Computed values

Formula  Space group  Case  Theory  Remark  Result  measured
KO3Br(11-20) surface  R3m  14.8 Å slab  r²SCAN+D3(BJ)-ATM  -  calculated min. direct gap 4.381 eV  -
stishovite (silica)  P4_2/mnm  (100) facet, 6.4 Å slab  MS2  doubtful: it includes the strain energy of another functional's geometry  surface energy γ 1.36 J m⁻²  SiO2 (phase not stated): mean surface energy = 0.307 J/m² (silica)
In3Mg  Pm-3m  -  GGA-PBE  -  cell volume per atom 25.3 Å^3/atom  -
Pb4TeSe3  Pm-3m  -  GGA-PBEsol  -  mixing energy relative to PbSe and PbTe in the Fm-3m structure 25.64 meV per atom  -
Fe2Ru  Fmmm  -  GGA-PBE  -  unit-cell parameter a 2.864 angstrom; b lattice parameter 4.282 angstrom; c-axis lattice parameter 12.44 angstrom; theoretical density 9.261 g/cm^3; nearest-neighbor distance averaged over all atoms 2.477 angstrom; minimum distance between any two atoms 2.434 angstrom  -
scandium tantalate  I4_1md  -  SCAN  doubtful: it includes the strain energy of another functional's geometry  E_f -3.49 eV per atom  -
Cu3Au-type SnPd3(111) surface  -  9.2 Å slab  HSE06  -  calculated E_g 0.00 eV  -
LaB5C  P4mm  neutral point defect V_La, 56-site supercell, all Δμ = 0 relative to the elemental phases  r²SCAN  -  formation energy E_f 1.88 eV  -
TiAsCl  P3m1  (0001) biaxial strain, ε_∥ = +1%  GGA-PBE  -  calculated largest spacing between adjacent energy levels near the Fermi level 0.626 eV; calculated electronic gap between occupied and empty levels 0.626 eV  -
cubic silver oxide  Pn-3m  -  HSE06  -  calculated min. direct gap 1.240 eV  band gap = 1.2 eV
guanajuatite (bismuth selenide)  -  -  MACE-MPA-0 (machine-learned potential)  -  cell volume per atom 30.1 Å^3/atom  volume = 28.11 Å³/atom (diffraction)
Al3B2P5  Cm  point defect S_P (next to 1 Al and 3 B), substituted fraction x = 1/15  HSE06  doubtful: the run may have ended in a false, metastable or unconverged electronic or spin state  calculated largest spacing between adjacent energy levels near the Fermi level 1.181 eV; calculated electronic gap between occupied and empty levels 0.000 eV; total magnetization of the cell 0.000 μB; maximum site-projected spin moment 0.000 μB  -